DFT results

| Compound | Space group | Case | Theory | Remark | Result | experiment |
|---|---|---|---|---|---|---|
| SiGe | P6$_{3}$/mmc, No. 194 | - | r2SCAN meta-GGA | - | formation enthalpy 0.47 eV atom⁻¹ | - |
| WFe | Cmmm, No. 65 | biaxially strained by -3.6% in the (001) plane | WC | - | density of states within about 0.4 eV of the Fermi energy 0.781 states/eV per atom; highest spin magnetic moment among all atomic sites 1.901 μ_B | - |
| SrCeO3 | P3m1 | - | PBE+D3 | - | calculated lowest direct band-gap energy E$_{dir}$ 1.924 eV | - |
| Mo4Se5S3 | Cm | +1% uniaxial strain along [010] | HSE06@PBE | - | calculated E$_{gap}$ 1.31 eV | - |
| ScAlN$_{2}$ | P$\bar{6}$m2, No. 187 | - | LAK | - | atomic volume 12.0 Å³/atom | - |
| In2SeS | P-3m1 | - | PET-OMAD-S+D3(BJ) (machine-learned potential) | - | G$_{H}$ 18.32 GPa; Hill Young's modulus E$_{H}$ 47.28 GPa; C$_{11}$ 72.51 GPa; C$_{12}$ 30.74 GPa; C$_{13}$ 19.54 GPa; C$_{33}$ 58.40 GPa | - |
| SnGe$_{2}$Si$_{3}$N$_{8}$ | Pm, No. 6 | biaxially strained by -1.2% in the (001) plane | DFT (PBEsol) | - | E$_{strained}$ − E$_{unstrained}$ 3.485 meV/atom; half-trace of the in-plane stress tensor (compression negative) -3.784 GPa | - |
| TaNbO$_{5}$ | P2$_{1}$/m, No. 11 | - | PET-MAD-S 1.6 (machine-learned potential) | - | atomic volume 13.9 Å³/atom | - |
| Zr$_{3}$WRu$_{2}$Si$_{3}$ | Amm2, No. 38 | - | MS2 | - | atomic volume 16.0 Å³/atom | - |
| Sn2S3Se | Pm | - | PBE+D3(BJ) | doubtful | effective mass of electrons 0.35 m_e | - |
| CdZn5Se6 | Amm2 | - | PBE+D3(BJ) | - | mass density 4.903 g/cc; mean nearest-neighbour (NN) spacing 2.371 angstrom; a 6.948 angstrom; b-axis lattice constant 4.102 angstrom; cell parameter along the c axis 21.70 angstrom; average first-shell bond length around the Se site 2.377 angstrom | - |
| Ca6MgTl | R-3m | +1.5% biaxial strain in the (0001) plane | r2SCAN meta-GGA | - | density of states within about 0.2 eV of the Fermi energy 0.676 states/eV per atom; E$_{strained}$ − E$_{unstrained}$ 2.312 meV/atom; half-trace of the in-plane stress tensor (compression negative) 0.807 GPa | - |
| ZrSe2 | P63/mmc | - | r2SCAN+D3(BJ) | - | atomic volume 25.6 Å³/atom | - |
| WMoN$_{2}$ | Pmma, No. 51 | under uniaxial strain of +1% in the [010] direction | SevenNet-l3i5 (machine-learned potential) | - | E$_{strained}$ − E$_{unstrained}$ 1.049 meV/atom; uniaxial normal stress (compression negative) 3.217 GPa | - |
| fcc Ir | - | - | r2SCAN meta-GGA | - | C$_{44}$ 264.8 GPa | C44 = 256 GPa (single crystal, 300 K) |
| CaZn$_{3}$Te$_{4}$ | Amm2, No. 38 | - | DFT (PBE) | without LO-TO splitting | highest optical phonon frequency at Γ 223 cm⁻¹ | - |
| fct FePt | - | biaxially strained by +0.8% in the (001) plane | WC | - | density of states within about 0.2 eV of the Fermi energy 0.658 states/eV per atom; mean Fermi speed 4.926 10⁵ m/s; degree of spin polarisation around E$_{F}$ -38.53 %; highest spin magnetic moment among all atomic sites 2.842 μ_B; E$_{strained}$ − E$_{unstrained}$ 1.928 meV/atom; half-trace of the in-plane stress tensor (compression negative) 2.627 GPa | FePt (P4/mmm): ordered moment = 2.8 μB (for Fe, by neutron diffraction, on a bulk sample) |
| HfTi$_{2}$V$_{2}$N$_{5}$ | Immm, No. 71 | +1.5% shear deformation between [100] and [001] | r2SCAN meta-GGA | - | calculated E$_{gap}$ 0.00 eV | - |
| CuCoPtNi | Pmmm | - | TPSS | - | density of states within about 0.2 eV of the Fermi energy 0.898 states/eV per atom; degree of spin polarisation around E$_{F}$ -63.40 %; highest spin magnetic moment among all atomic sites 2.027 μ_B | - |
| HfNbIr$_{2}$O$_{8}$ | C2/m, No. 12 | +2% strain along [001], no Poisson relaxation | DFT (PBE) | - | mean nearest-neighbour (NN) spacing 2.031 angstrom; minimum first-shell coordination distance d$_{min}$ of O 2.008 angstrom; distance from oxygen to the furthest atom in its first coordination sphere 2.117 angstrom | - |
| InAl$_{4}$Sb$_{5}$ | R3m, No. 160 | - | r2SCAN+rVV10 | doubtful: it includes the strain energy of another functional's geometry | formation enthalpy -0.21 eV atom⁻¹ | - |
| CrTiSiN | R3m, No. 160 | biaxially strained by +1% in the (0001) plane | DFT (PBEsol) | - | a 2.930 angstrom; cell parameter along the c axis 18.54 angstrom; mass density 5.130 g/cc; mean nearest-neighbour (NN) spacing 2.129 angstrom; minimum first-shell coordination distance d$_{min}$ of Cr 1.940 angstrom; distance from chromium to the furthest atom in its first coordination sphere 1.940 angstrom | - |
| AuBe5-type ZrNi$_{5}$ | - | biaxially strained by -2.4% in the (111) plane | WC | - | net spin moment 0.04 μ_B/atom | - |
| RhCoPt$_{2}$ | P4/mmm, No. 123 | - | DFT (PBE) | - | calculated gap between occupied and unoccupied bands at the sampled k-points (may overestimate the band gap, reported as 0 below 0.1 eV) 0.00 eV | - |